* tetragonal CsAuBr3 perovskite: HSEsol lattice constant a 7.726 Å, lattice constant c 11.402 Å; vs experimental value: a = 7.787 Å (tetragonal distorted perovskite, single crystal, 298 K, single-crystal X-ray diffraction)